Calculated properties

Q: What does MACE-MPA-0 (machine-learned potential) give for ordered Hf0.4Ti0.6N (space group R-3m, rhombohedral)?
A: The mean atomic volume is 10.4 A^3/atom.

Task: estimate the revPBE result for kesterite-type Cu2ZnSnS4.
Answer: E_f -0.42 eV/atom
In the lab, Cu2ZnSnS4 (I-4) shows a formation enthalpy of -468 kJ/mol (at 298 K, by reaction calorimetry from simple sulphides).

Q: What does DFT-PBE give for ZrTaC2 (space group P4/mmm) (+1.6% biaxial strain in the (001) plane)?
A: The calculated electronic band gap is 0.00 eV.

Task: estimate the GW (G0W0@PBE) result for wurtzite MgTe (space group P63mc) (-0.75% biaxial strain in the (0001) plane).
Answer: calculated minimum direct band gap 3.577 eV
When unstrained MgTe (β, wurtzite, P63mc) is measured, the band gap is 3.49 eV (direct).